Simulation summary

When Au4Cu4Ge [#139] is calculated with HISS, the density of states N(E) averaged over approximately EF ± 0.4 eV is 0.219 states/eV per atom.
We ran PET-OMat-S (machine-learned potential) on Ag3Au2Y3 [#189] and found that its min. optical phonon freq. at Γ (imag. as negative) is 54.68 cm^-1.
When Pd8Pt2Sn [#12] is calculated with r2SCAN meta-GGA, the volume is 15.3 Å³ per atom.
We ran HSE06 hybrid DFT on Hg_Cd in wurtz-stannite Ag2CdS4Si (substituted fraction x = 1/4) and found that its cell parameter a is 7.697 angstrom, its length of lattice vector b is 7.080 angstrom, its lattice parameter c is 6.616 angstrom, its average distance from the dopant site to its 4 nearest neighbors is 2.579 angstrom and its relative change in volume per atom is 0.084 %.
We ran GGA-PBEsol on a neutral Mg vacancy in MgGa5 [R32] (24-atom cell) and found that its average displacement of first-nearest-neighbor atoms away from the defect site is -0.090 angstrom and its largest displacement of a host atom is 0.121 angstrom.
We ran GGA-PBEsol on a (1 0 0)-oriented surface of ordered Hf0.4Zr0.6C [#12] (14.2 Å thick layer) and found that its surface formation energy is 4.00 J/m2.
When a vanadium atom occupying a Sc lattice site in 2H-CuO2Sc [#194] (substituted fraction x = 1/8) is calculated with HSE06 hybrid DFT, the calculated energy gap between occupied and unoccupied states is 2.835 eV, the total magnetic moment per cell is 2 μ_B and the maximum local spin moment is 1.872 μ_B.
We ran HSE06 hybrid DFT on Fe_Ni in AgAl2Ni [#123] (substituted fraction x = 1/8) and found that its density of states N(E) averaged over approximately EF ± 0.4 eV is 0.200 states/eV per atom, its spin polarisation in the vicinity of the Fermi level is -4.21 % and its maximum local spin moment is 2.092 μ_B.
We ran r2SCAN meta-GGA on Sn_Mg (13-fold site) in GaMg2 [#189] (substituted fraction x = 1/18) (remark: doubtful) and found that its density of states N(E) averaged over approximately EF ± 0.4 eV is 0.309 states/eV per atom.
When a (1 1 0)-oriented surface of ScZn4Zr5 [#123] (9.2 Å thick layer) is calculated with HSE06 hybrid DFT, the work function Φ is 3.79 eV.
When a neutral Nb vacancy in Hf2Nb2CN3 [P4/mmm] (32-atom cell, from the pure elements) is calculated with r2SCAN meta-GGA, the formation enthalpy is 1.60 eV.
We ran r²SCAN+SOC on Pb_Al (next to 4 P) in Al4NP3 [#38] (substituted fraction x = 1/24) and found that its calculated energy gap between occupied and unoccupied states is 0.000 eV.
We ran DFT-LDA on a (10-10)-oriented surface of CoGe2In3Sc3 [#189] (6.1 Å thick layer) and found that its density of states N(E) averaged over approximately EF ± 0.2 eV is 0.728 states/eV per atom.
When neutral V_N (next to 2 Ti and 4 Zr) in ordered Zr0.75Ti0.25N [#65] (supercell size: 32 atoms) is calculated with r²SCAN+SOC, the density of states N(E) averaged over approximately EF ± 0.4 eV is 0.360 states/eV per atom.
When a (1 1 0)-oriented surface of MgPt2Y [#225] (4.7 Å thick layer) is calculated with GGA-PBEsol, the work function Φ is 3.29 eV.
We ran WC on a (11-20)-oriented surface of 3R-AgO2Sc (9.6 Å thick layer) and found that its calculated electronic band gap is 2.22 eV. Measurements on bulk AgO2Sc (R-3m) find an optical gap of 3.8 eV (powder, diffuse reflectance).
When Hf2VZn [#123] is calculated with HSE06 hybrid DFT, the density of states N(E) averaged over approximately EF ± 0.4 eV is 0.940 states/eV per atom.
When Ag2SeSiTe2 [#36] is calculated with PET-MAD-S 1.6 (machine-learned potential), the ΔHf is -0.15 eV atom⁻¹.
We ran rVV10 on Ta_Se in beta-GaSe (substituted fraction x = 1/16) (remark: doubtful: the cell isn't fully relaxed) and found that its calculated energy gap between occupied and unoccupied states is 0.000 eV.
We ran optB88-vdW on the (11-20) surface of Ta4ZnGaC2 [P-6m2] (7.7 Å film) and found that its work function Φ is 4.06 eV.
When B-type Lu2O3 is calculated with HSE06 hybrid DFT, the cell parameter a is 13.79 angstrom, the length of lattice vector b is 3.399 angstrom, the lattice parameter c is 8.439 angstrom, the theoretical density is 10.19 g cm⁻³, the mean distance to the closest neighbouring atom is 2.188 angstrom and the interaxial angle β in the conventional cell is 100.4 degrees. When Lu2O3 (Ia-3) is measured, the density is 9.4 g/cm³ (powder).
When AuIn4IrSr2 [#6] is calculated with HSE06 hybrid DFT, the calculated electronic band gap is 0.00 eV.
When Pt_Al in β1-AlCu3 [#225] (substituted fraction x = 1/8) is calculated with HISS, the density of states N(E) averaged over approximately EF ± 0.4 eV is 0.195 states/eV per atom.
We ran r2SCAN meta-GGA on Cd2CuGaSTe3 [#8] and found that its calculated electronic band gap is 0.74 eV.